Compound	Space group	System	Theory	E_form [eV/atom]	expt.
Ba₃PdSe₄ (barium palladium selenide)	Pmmm, orthorhombic	-	r²SCAN+rVV10	-1.83	-
Lu2CuMnO5	P-6m2	-	r²SCAN+U	-2.79	-
Cs4Na2Cu4CoAlF24	P1	-	r²SCAN+U	-2.48	-
CuSeS	Pmn2₁, orthorhombic	-	r²SCAN+rVV10	-0.17	-
MgSb₂S₄	Pnma, orthorhombic	-	r²SCAN+rVV10	-0.71	-
Li6Mn2O5F3	Cc	-	HSE06	-2.35	-
Nb₆Si (niobium silicide)	Cmcm, orthorhombic	-	r2SCAN	-0.21	-
RuGa₂OS₂	P1, triclinic	-	r²SCAN+rVV10	-0.91	-
Cu₃Si (copper silicide)	I4/mmm, tetragonal	no spin	r2SCAN	-0.04	Cu3Si (phase not stated): formation enthalpy = -0.0352 eV/atom
NbO₂F	Cc, monoclinic	no spin	r²SCAN+U+rVV10	-3.00	-
MnCo₂₀Al₂B₇ (manganese cobalt aluminum boride)	Fm-3m, cubic	-	r2SCAN	-0.18	-
ZrO₄C	Pnma, orthorhombic	-	r²SCAN+rVV10	-2.47	-
ThC	C2/m	-	r2SCAN	-0.31	ThC (Fm-3m): formation enthalpy = -123.8 kJ/mol, or -0.6418 eV/atom (298 K, standard enthalpy of formation)
Cu₂ZnAs₂ (copper zinc arsenide)	P1, triclinic	-	r²SCAN+rVV10	-0.06	-
Ti4GeSi7	I212121	-	r2SCAN	-0.50	-
BiS₂ (bismuth sulfide)	P2₁/c, monoclinic	-	r²SCAN+rVV10	-0.32	-
Ag2ZnSnS3	C2	-	r²SCAN+rVV10	-0.45	-
B₅AsN₄	P1, triclinic	no spin	r²SCAN+rVV10	-1.06	-
Nb-Fe-Au compound NbFe₂Au₇	C2/m, monoclinic	-	r2SCAN	0.01	-
AgAt	Fm-3m, cubic	-	r²SCAN+rVV10	-0.12	-
Rb₃UTe₄ (rubidium uranium telluride)	P2/c, monoclinic	-	r²SCAN+rVV10	-1.14	-
Cs₃Mn₂Se₄ (cesium manganese selenide)	C2/c, monoclinic	-	r2SCAN	-1.19	-
MgMnB₄ (magnesium manganese boride)	P6/mmm, hexagonal	-	r2SCAN	-0.25	-
Ni2WO6	P42/mnm	-	r²SCAN+U	-1.45	-